Simulation summary

Ti2ZrVGe2 (P-4m2, No. 115)
functional: r2SCAN meta-GGA
electronic density of states near the Fermi level (within about 0.4 eV): 0.804 states/eV per atom
Γ-point frequency of the computational cell's topmost phonon branch: 330.1 cm^-1
excess enthalpy over a mechanical mixture of P4/nmm TiVGe and P4/nmm TiZrGe: 39.43 meV atom⁻¹

LiAg3Ge2O6 (P21, No. 4)
functional: PBEsol+D3(BJ)
calculated band gap: 0.40 eV

Rb2NaRhF6 (Fm-3m)
functional: DFT (PBEsol)
average volume per atom: 15.2 Å3/atom
experiment: volume = 15.31 Å³/atom (diffraction)

BaSr3Ni4Si4 (I4mm)
functional: r2SCAN meta-GGA
average volume per atom: 24.5 Å3/atom

La2Rh6BC (Fm-3m, No. 225), using the Sm2Rh6BC cell parameters
functional: MS1
electronic density of states near the Fermi level (within about 0.2 eV): 0.520 states/eV per atom

La2Sc2AlN5 (R3m, No. 160)
functional: HSE06 hybrid DFT
average volume per atom: 13.3 Å3/atom

SrCa2LaNi (P4/mmm, No. 123), ε_biax = -1.5% in the (100) plane
functional: SevenNet-l3i5 (machine-learned potential)
E_strain: 2.954 meV atom⁻¹
mean in-plane stress σ_∥ (positive = tensile): -0.882 GPa

GeSi2C3 (Cm, No. 8), ε_biax = +2% in the (001) plane
functional: DFT (PBEsol)
a-axis length: 10.64 Å
cell length b: 3.192 Å
c: 4.547 Å
ρ: 3.934 g cm⁻³
⟨d_NN⟩: 1.782 Å
d_min(Si–first shell): 1.932 Å

InAl3SbAs3 (P3m1, No. 156), +3% (10-10) biaxial strain, out-of-plane dimension fixed
functional: HSE06 hybrid DFT
calculated min. direct gap: 0.734 eV
E_strain: 21.54 meV atom⁻¹
mean in-plane stress σ_∥ (positive = tensile): 4.181 GPa

Ba2Sb (I4/mmm, No. 139), -0.5% uniaxial deformation along [110]
functional: HSE06 hybrid DFT
calculated band gap: 0.00 eV

MgHfN2 (P3m1, No. 156)
functional: HSE06 hybrid DFT
remark: without LO-TO splitting
maximum zone-center phonon frequency (no LO-TO splitting): 697 cm^-1

Sr2Pd3In (R-3m, No. 166), using the Ca2Pd3In cell parameters
functional: DFT (PBEsol)
electronic density of states near the Fermi level (within about 0.2 eV): 0.417 states/eV per atom

LaInTe2 (R3m, No. 160), -2% uniaxial deformation along [11-20]
functional: vdW-DF
average volume per atom: 41.1 Å3/atom

ZrTiW4Mo6 (C2/m, No. 12)
functional: PET-OMat-S (machine-learned potential)
average volume per atom: 16.3 Å3/atom

HfMgB4 (P6/mmm, No. 191), superlattice, 1/1 stacking
functional: HSE06 hybrid DFT
remark: doubtful: it includes the strain energy of another functional's geometry
ΔH_f: -0.57 eV per atom

CsAgCl2 (P4/nmm, No. 129)
functional: MACE-MPA-0 (machine-learned potential)
ΔH_f: -1.34 eV per atom

ZnSiN2 (R-3m, No. 166), +1.5% uniaxial deformation along [0001]
functional: DFT (PBEsol)
average volume per atom: 8.6 Å3/atom

Ta2ZrC3 (Immm, No. 71)
functional: SG4
calculated band gap: 0.00 eV

InAl2As3 (Imm2), -3.6% biaxial strain in the (001) plane
functional: GFN1-xTB (tight binding)
lowest ω_opt(Γ) (< 0 if imaginary): -36.89 cm^-1

ZrSn2S6 (R-3)
functional: HSE06+D3(BJ)
remark: without LO-TO splitting
maximum zone-center phonon frequency (no LO-TO splitting): 350 cm^-1

MgNbAl4 (F-43m, No. 216)
functional: r2SCAN meta-GGA
polycrystalline Poisson's ratio ν (Hill average): 0.218
longitudinal sound velocity v_l (polycrystalline): 7.526 km s⁻¹
speed of sound (shear waves, polycrystal): 4.520 km s⁻¹
Debye temperature from elastic constants: 583.5 K

Zr4Ta4HgAu3 (I4mm)
functional: MACE-MPA-0 (machine-learned potential)
shear modulus (VRH average): 46.91 GPa
polycrystalline Young's modulus (Hill): 126.5 GPa
elastic stiffness constant C11: 206.1 GPa
elastic stiffness constant C12: 82.38 GPa
elastic stiffness constant C13: 117.8 GPa
elastic stiffness constant C33: 211.3 GPa

stannite Cu2CoSnSe4
functional: PBEsol+DMFT
max. long-lived d moment (PM state): 2.728 μB
instantaneous d-shell moment (maximum over sites): 2.804 μB

WPt (Pmma)
functional: HSE06 hybrid DFT
ΔH_f: -0.29 eV per atom